DFT results

- Ag$_2$NiF$_6$(013) surface in No. 14: DFT (r2SCAN) specific surface energy 0.47 J/m²
- wolframite InTaO4 in P2/c: hybrid DFT (HSE06) calculated E$_g$^dir 5.53 eV
- Mg6Rh5Au in Cmmm: DFT (r2SCAN) calculated electronic band gap 0.00 eV
- ordered Rb$_{0.8}$Na$_{0.2}$NbO$_3$(001) surface in No. 6: DFT (r2SCAN) (remark: may be polar) specific surface energy 1.05 J/m²
- Li$_4$AlCr$_3$O$_8$ in No. 10: r²SCAN+U maximum local magnetic moment 2.41 Bohr magnetons, saturation magnetization 0.00 T, min(E$_{non}$-FM) − E$_{FM}$ -50 meV per magnetic atom
- Cd5OSe4 in I-4m2: hybrid DFT (HSE06) calculated E$_g$^dir 1.24 eV
- chalcopyrite-type CuPN$_2$: AMSET (on HSE06's bands) electron mobility (μ$_e$) in the PD 675.3 cm²/(V s), hole mobility in the photodiode 35.6 cm²/(V s)
- Tl$_2$Te$_3$O$_7$ in No. 2: Meep, on r²SCAN with the gap of HSE06 wire-grid polarisation extinction ratio for 193 nm light 35.8 dB, TM transmittance of the wire-grid polarizer at 193 nm 27 %
- Ti$_2$GaN MAX phase: DFT (r2SCAN) redness minus yellowness (a* − b*) -5.6
- RbK2Au3P2 in #166: r²SCAN+rVV10 formation energy -0.56 eV per atom
- SnVO$_4$ in No. 109: hybrid DFT (HSE06) calculated E$_g$^dir 2.74 eV
- cubic Laves phase LaAl2 in Fd-3m: r²SCAN+rVV10 shear modulus μ 49 GPa, Young's modulus E 120 GPa
- BaTe$_3$O$_8$ in No. 84: DD-r²SCANH with spin-orbit coupling calculated electronic band gap 4.41 eV
- La2NiP2 in P63/mmc: DFT-PBEsol net magnetization 0.00 μB per atom
- KAlSb4 in Pnma: DFT (r2SCAN) density 4.53 g cm⁻³, energy above the lowest-energy combination of other phases -32 meV atom⁻¹, crystal binding energy relative to isolated atoms 2.76 eV per atom
- Sm$_2$Pd$_3$Si$_5$ in No. 72: DFT (r2SCAN) resistivity ρ at 300 K 28.5 μΩ·cm
- TaAu$_4$ in No. 139: DFT (r2SCAN) volume per atom 17.5 Å³/atom
- CsCl-type SrS(111) surface: DFT (r2SCAN) (remark: may be polar) specific surface energy 1.41 J/m²
- HoFeB in P4/nmm: r²SCAN+DMFT at 600 K with a fixed double counting (remark: 4f levels left out) light transmittance τ$_v$ (metal film, thickness 10 nm, DMFT) 25 %, calculated paramagnetic-state gap in the dynamical mean-field theory calculation of optical properties 0.0 eV, DMFT optical conductivity integrated up to 0.5 eV, normalized to the band-structure value 84 %, DMFT absorption coefficient at 5000 nm 34.6 per μm, reflectivity at 5000 nm (DMFT) 90 %, α$_{sol}$ (flat surface, DMFT) 45.2 %
- Ag2HgSnTe4 in #121, temperature: 300: hybrid DFT (HSE06) fraction of the scattering of heat-carrying phonons arising from four-phonon (4ph) processes in an HSE06 Boltzmann transport calculation at 300 K 31.5 %, MFP below which phonons contribute 50% of κ$_{lat}$ at 300 K (HSE06, BTE) 87.2 nm
- Sc$_3$MgCd$_4$ in No. 123: DFT (r2SCAN) density 5.87 g cm⁻³, energy above the lowest-energy combination of other phases 27 meV atom⁻¹, crystal binding energy relative to isolated atoms 2.54 eV per atom, N(E$_F$) 0.53 per eV per atom
- Sr$_4$In$_2$N in No. 141: DFT (r2SCAN) spin polarization P of the electric current (P < 0 for minority spin) 0.00 %, smallest unscreened plasma frequency for any polarisation direction 1.07 eV, ω$_p$ (maximum over directions) 2.40 eV, resistivity–mean free path product 40.9 10⁻¹⁶ Ω m², best-axis ρλ product 29.7 10⁻¹⁶ Ω m², (ρλ)_max (worst axis) 169.3 10⁻¹⁶ Ω m²
- Ba$_3$ZrRu$_2$O$_9$ in No. 194: r²SCAN+DMFT at 600 K with no U on the anions DMFT-calculated visible light transmission (VLT) through a 10 nm layer 82.6 %, calculated paramagnetic-state gap in the dynamical mean-field theory calculation of optical properties 0.0 eV
- Sc$_3$Zr$_2$N$_4$ in No. 12: DFT (r2SCAN) formation energy -1.87 eV per atom
- Cd$_2$ZnTe$_2$S in No. 36: r²SCAN+rVV10 net magnetization 0.00 μB per atom
- PaNi3 in P63/mmc: DFT (r2SCAN) formation energy -0.37 eV per atom
- HgSnAs$_2$ in No. 122: r²SCAN+rVV10 phonon MFP at 50% of cumulative κ$_L$ at 300 K from the Boltzmann transport equation with r2SCAN 10.4 nm, four-phonon contribution to the total scattering rate of heat-carrying phonons at 300 K (dispersion-corrected r2SCAN) 39.2 %
- CaGd4O7 in C2/m: DFT (r2SCAN) K$_0$ 132 GPa
- ilmenite NaSbO3 in R-3: HSE06+D3 volume per atom 12.5 Å³/atom; vs observed: volume = 12.92 Å³/atom (diffraction)
- Sc$_5$SbTe$_5$ in No. 8, spin-orbit: if heavy: Eliashberg theory (on r²SCAN's linear response, with PBEsol's spin-orbit correction) isotropic Eliashberg T$_c$ 0.0 K, anisotropic Eliashberg T$_c$ (r2SCAN, with any spin-orbit correction) 0.0 K, dimensionless e-ph coupling constant 0.27, ω$_{log}$ (r2SCAN, with any SOC correction) 15.4 meV, γ (r2SCAN, with SOC correction if any) 15.74 mJ/(mol K²), r2SCAN λ⟨ω²⟩ with spin-orbit correction where applied 91 meV²
- Nd$_3$TaO$_7$(101) surface in No. 63: r²SCAN+rVV10 specific surface energy 1.24 J/m²
- BaLaSn in I4/mmm: DFT (r2SCAN) line resistivity at 8 nm linewidth and 300 K (square cross-section, r2SCAN) 147.9 μΩ·cm